Simulation summary

## SrAl$_2$O$_4$ (strontium monoaluminate) in Pnma
vdW-DF3-opt1 results
calculated VBM–CBM gap: 4.6 eV
experiment: SrAl2O4 (P21): band gap 6.5 eV

## Mg$_6$Ni$_3$RhCo$_2$ in Immm, -2% (001) biaxial strain
r2SCAN results
V/N: 13 Å³ per atom

## LaPt2Ag3 in P6/mmm
HSE06 results
V/N: 20 Å³ per atom

## h-MgO in P63/mmc, -0.75% biaxial strain in the (11-20) plane
MACE-MPA-0 (machine-learned potential) results
strain energy E$_s$: 0.649 meV/atom
average in-plane stress (tensile positive): -1.232 GPa

## monoclinic disilver carbonate, external pressure of 7.5 GPa
r2SCAN results
longest C bond length in the first coordination shell: 1.295 Å
volume strain ε$_V$: -10.15 %

## Sn$_2$AsS in R-3m, under uniaxial strain of -3.6% in the [11-20] direction
LDA results
remark: without LO-TO splitting
highest phonon wavenumber at q = 0 (without LO–TO splitting): 167 1/cm

## Cd4Zn2Se3STe2 in C2
Stillinger-Weber (force field) results
G$_{VRH}$: 28.26 GPa
VRH-averaged elastic modulus E: 72.69 GPa
ω$_{max}$(Γ) of the simulation cell: 400.0 1/cm
ΔH$_{mix}$ relative to Cd$_2$ZnS$_2$Te (Imm2) and Cd$_2$ZnSe$_2$Te (Imm2): -0.841 meV/atom
Poisson's ratio (Hill): 0.286
polycrystalline longitudinal elastic wave velocity v$_l$: 4.108 km/s

## Y2O3 in C2/m
PBEsol results
V/N: 13 Å³ per atom
experiment: Y2O3 (Ia-3): volume 14.91 Å³/atom (diffraction)

## ζ′-SnAu$_5$, under uniaxial strain of +1.5% in the [0001] direction, other dimensions fixed
PBEsol results
lowest ω$_{opt}$(Γ) (< 0 if imaginary): 37.14 1/cm

## Zr$_2$Te$_3$SeCl$_4$ in Cm
PBEsol results
remark: doubtful: it relaxed to a cell whose proportions differ from the given one's by over 8%
V/N: 28 Å³ per atom

## Mg$_2$NaCsAs$_2$ in P4mm
r2SCAN results
lowest ω$_{opt}$(Γ) (< 0 if imaginary): 58.44 1/cm

## CoSn$_2$ (cobalt distannide) in Fm-3m
SCAN+rVV10 results
V/N: 19 Å³ per atom
experiment: CoSn2 (I4/mcm): volume 18.42 Å³/atom (diffraction)

## SrBaK$_2$Sb$_2$ in P-4m2
SevenNet-l3i5 (machine-learned potential) results
remark: without LO-TO splitting
highest phonon wavenumber at q = 0 (without LO–TO splitting): 103 1/cm

## Sc$_2$S$_3$ (discandium trisulfide) in C2/m
HSE06 results
calculated min. direct gap: 2.289 eV
experiment: Sc2S3 (Fddd): band gap 2.8 eV

## ZrHf$_2$S$_2$Te$_4$ in C2/m
r²SCAN+D3(BJ) results
density of states within about 0.4 eV of the Fermi energy: 0.178 states/eV per atom

## MgCdZn3S5 in R3m, +2% biaxial strain in the (0001) plane
r2SCAN results
out-of-plane strain normal to (0001): -1.336 %

## Al$_2$GeSe in I-42d, +1% (001) biaxial strain
r2SCAN results
V/N: 24 Å³ per atom

## Fe$_2$Sr$_2$OS$_2$Cl$_2$ in I4/mmm, under uniaxial strain of -1% in the [001] direction
r2SCAN results
density of states within about 0.2 eV of the Fermi energy: 0.337 states/eV per atom
spin polarization P close to the Fermi level: -99.06 %
maximum local spin moment: 3.505 μB
strain energy E$_s$: 0.525 meV/atom
uniaxial stress (tension positive): -0.878 GPa

## AgMgP in P4/nmm
LDA results
remark: doubtful: it includes the strain energy of another functional's geometry
E$_f$: -0.3 eV/atom

## rhombohedral BaTiO3 in R3m
rigid-ion Morse (force field) results
remark: doubtful
V/N: 13 Å³ per atom
experiment: volume 12.85 Å³/atom (diffraction)

## LiBiTi2O6 in Pmm2
r2SCAN results
E$_f$: -2.7 eV/atom

## Si$_7$C in Amm2, -2% (010) biaxial strain
PBEsol results
V/N: 17 Å³ per atom

## Ti$_2$N (dititanium nitride) in P-31m
PET-OMat-S (machine-learned potential) results
E$_f$: -1.3 eV/atom
experiment: Ti2N (P42/mnm): formation enthalpy -397.4 kJ/mol, or -1.373 eV/atom (handbook value quoted as experimental)

## CsRbBi2F8 in C2
LDA results
V/N: 18 Å³ per atom

## Pt$_2$FeSc in C2/m
HISS results
net magnetization: 0.8 μ_B/atom

## PtIr$_3$Ti$_4$Ge$_4$ in P-43m
PET-OMAD-S (machine-learned potential) results
bulk modulus: 157 GPa

## ZrN (zirconium(III) nitride) in P-62m
r2SCAN results
density of states within about 0.2 eV of the Fermi energy: 0.666 states/eV per atom

## KFrI$_2$ in R-3m, -3% (0001) biaxial strain
BEEF-vdW results
V/N: 54 Å³ per atom

## HgBe4S5 in I-4m2, -1% uniaxial strain along [110]
GAM results
average high-frequency dielectric constant: 5.670
directionally averaged long-wavelength refractive index: 2.381

## Zn$_2$ZrSc in P4/mmm
SevenNet-0 (machine-learned potential) results
c$_{44}$: 22.96 GPa
Poisson's ratio (Hill): 0.444
polycrystalline longitudinal elastic wave velocity v$_l$: 4.004 km/s
isotropic aggregate V$_S$: 1.274 km/s
Debye temperature (elastic): 162.1 K

## SnTaS$_2$Se$_2$ in C2/m
HISS results
calculated VBM–CBM gap: 0.0 eV

## MgBa$_2$As$_2$ in Cmc2$_1$
PBEsol results
lowest ω$_{opt}$(Γ) (< 0 if imaginary): 58.39 1/cm